Calculated properties

At the r2SCAN level, LaKAs (No. 44) (P = 4 GPa) shows a lattice parameter a of 4.408 Å, a b of 4.742 Å, a c lattice constant of 16.42 Å, a D_calc of 4.894 g cm⁻³, an average nearest-neighbor distance of 3.058 Å and a shortest bond length from As to its first coordination sphere of 2.948 Å.
According to HSE03, Mo₅Ti₃ (No. 123) (under biaxial strain of -2.4% in the (110) plane) has an electronic density of states near the Fermi level (within about 0.2 eV) of 0.927 states/eV per atom, a strain energy per atom of 12.68 meV per atom and a mean in-plane stress (negative in compression) of -5.524 GPa.
According to MACE-MPA-0 (machine-learned potential), VSiC2 (P3m1) (+0.5% uniaxial strain along [11-20]) has a strain energy per atom of 0.199 meV per atom and a uniaxial stress (+ tensile, − compressive) of 1.157 GPa.
At the LAK level, AlYO₂S (No. 99) (under biaxial strain of -2.4% in the (001) plane) shows a strong-absorption onset (α = 10 μm⁻¹) of 5.059 eV, a R(589 nm) of 12.84 %, a 589 nm refractive index of 2.116, an imaginary part of the refractive index at 589 nm of 0.000, a 193 nm refractive index of 2.827 and an imaginary part of the refractive index at 193 nm of 0.790.
According to r2SCAN, Pd₃Ge (No. 194) has a theoretical band-gap energy of 0.0 eV.
At the MACE-MPA-0 (machine-learned potential) level, lead metatantalate (PbTa₂O₆) (No. 162) shows a volume per atom of 15 Å³/atom.
At the r2SCAN level, Zn2Cd2S2SeTe (Ama2) shows a conduction-band effective mass of 0.13 m_0.
At the r2SCAN level, Ba₄O₃ (No. 166) (P = 2 GPa) shows a lattice parameter a of 3.893 Å, a c lattice constant of 40.11 Å, a D_calc of 5.651 g cm⁻³, an average nearest-neighbor distance of 2.660 Å, a shortest bond length from Ba to its first coordination sphere of 2.611 Å and a maximum first-shell bond length around barium of 2.848 Å.
At the PBEsol level, CuCsC₂ (No. 123) shows a lowest q = 0 optical phonon frequency ν_opt (minus sign if imaginary) of 27.04 1/cm, a strong-absorption onset (α = 10 μm⁻¹) of 2.226 eV, a R(589 nm) of 17.20 %, a 589 nm refractive index of 2.331, an imaginary part of the refractive index at 589 nm of 0.407 and a 193 nm refractive index of 1.682.
According to r2SCAN, Ti₂ZrTaO₈ (No. 89) has an enthalpy of formation of -3.3 eV atom⁻¹.
At the r2SCAN level, Ru3Cu2 (R-3m) shows an electronic density of states near the Fermi level (within about 0.2 eV) of 1.156 states/eV per atom.
According to r2SCAN, PdZr₆Se₂ (No. 189) (P = 5 GPa) has a change in cell volume of -3.593 %.
At the MACE-MPA-0 (machine-learned potential) level, AlNiTlF₆ (No. 149) shows a volume per atom of 16 Å³/atom.
At the optB88-vdW level, InPTe (No. 12) (remark: without LO-TO splitting) shows a highest optical phonon frequency at Γ of 326 1/cm.
At the HSE06+D3 level, SO2 (Aea2) (at 1 GPa) shows a volume per atom of 17 Å³/atom. Experimentally, SO2 (Aea2) at ambient pressure has a volume of 18.45 Å³/atom (143 K, diffraction).
At the Stillinger-Weber (force field) level, zinc selenide (ZnSe) shows a longitudinal sound speed in the polycrystalline material of 4.324 km/s, a v_t (polycrystal) of 2.261 km/s and an elastic-constant Debye temperature T_D of 265.7 K. In experiments on it, the longitudinal speed of sound is 4.58 km/s, the transverse speed of sound is 2.46 km/s and the Debye temperature is 270 K (cubic, single crystal).
According to r2SCAN, D019 Ti3In (P63/mmc) (+0.5% biaxial strain in the (0001) plane) has a theoretical band-gap energy of 0.0 eV.
At the r2SCAN level, y-yttrium disilicate (+6.75% [001]/[010] shear strain) shows a strain energy per atom of 15.03 meV per atom and a shear stress of 5.493 GPa.
At the r2SCAN level, ZnSn₂PbTe₄ (No. 10) shows a D_calc of 6.893 g cm⁻³, an average nearest-neighbor distance of 3.061 Å, a lattice parameter a of 7.617 Å, a b of 4.439 Å, a c lattice constant of 7.703 Å and a ∠(a, c) of the conventional cell of 109.3 deg.
According to HSEsol, GaCo₆Fe₅ (No. 65) has a theoretical band-gap energy of 0.0 eV.
According to r2SCAN, HfTi₂SrO₆ (No. 123) (P = 4 GPa) has a change in cell volume of -1.935 %.
At the LDA level, NbHf₂Se₂Te₄ (No. 156) shows an electronic density of states near the Fermi level (within about 0.2 eV) of 0.395 states/eV per atom.
At the r2SCAN level, manganese dihydride (MnH₂) (No. 139) (remark: not the ground state) shows a magnetization M of 0.0 Bohr magnetons per atom.
According to HSE06, CaMgPF (P4/nmm) has a theoretical band-gap energy of 2.3 eV.